Calculated properties

orthorhombic barium disilicide (+1.5% uniaxial strain parallel to [001]) was studied in PET-OMat-S (machine-learned potential), where its average volume per atom equals 30.0 Å³ per atom. As measured, unstrained BaSi2 (Pnma) has a volume of 29.03 Å³/atom (diffraction).

Within HSE06, Sc4PAsBi2 (space group P2/m) (at 0.5 GPa) is found to have an average volume per atom of 22.8 Å³ per atom.

In2SnTeO8 (space group Cmmm) (at 4 GPa) was studied in r²SCAN, where its average volume per atom equals 12.1 Å³ per atom.

Within PET-MAD-S 1.6 (machine-learned potential), LiAlS2 (space group P-3m1) is found to have an average volume per atom of 15.9 Å³ per atom.

Within PET-OMat-S+D3(BJ) (machine-learned potential), CdZn₅Se₆ (space group P3m1, No. 156) is found to have an average volume per atom of 23.6 Å³ per atom.

Mg5ZnO6 (space group P-6m2) was studied in LDA, where its average volume per atom equals 10.9 Å³ per atom.

heazlewoodite (nickel subsulfide) was studied in PBEsol, where its average volume per atom equals 12.8 Å³ per atom. As measured, it has a volume of 13.50 Å³/atom (diffraction).

HfNbSnC (space group P-3m1) was studied in r2SCAN+SOC, where its average volume per atom equals 16.6 Å³ per atom.

Within PET-OMat-S (machine-learned potential), sodium tungstate (Na₂WO₄) (space group I4̄2m, No. 121) is found to have an average volume per atom of 20.0 Å³ per atom. Measurements on Na2WO4 (Fd-3m) find a volume of 13.59 Å³/atom (298 K, diffraction).

Be3Mg2CdSe6 (space group C2) was studied in r²SCAN, where its average volume per atom equals 21.8 Å³ per atom.

Co4Rh (space group I4/m) was studied in SevenNet-l3i5 (machine-learned potential), where its average volume per atom equals 11.5 Å³ per atom.

HfTe₄ (space group P4/mcc, No. 124) was studied in LDA, where its average volume per atom equals 29.3 Å³ per atom.